Calculations on double perovskite InAgCs2Br6 (Fm-3m) with optB86b-vdW yield a volume of 33.3 Å³/atom.
With PBE, we obtain for KVTe2 (P21/m) a volume of 29.6 Å³/atom.
With r²SCAN, we obtain for V2Sr7H2O9 (Immm) a volume of 14.3 Å³/atom.
Calculations on Ti6TlSb (Pm-3) with r²SCAN yield a volume of 18.3 Å³/atom.
With PBE, we obtain for Na2GeTeO6 (P-31c) a volume of 12.6 Å³/atom. As measured, Na2GeTeO6 (P-31c) has a volume of 11.96 Å³/atom (diffraction).
With LDA, we obtain for IrSi3BAs4 (P1) a volume of 16.9 Å³/atom.
With r2SCAN+rVV10, we obtain for BiTeF (R-3m) a volume of 26.5 Å³/atom.
With r²SCAN, we obtain for AuMg2Dy2Ge3 (P6_3/mmc) a volume of 22.2 Å³/atom.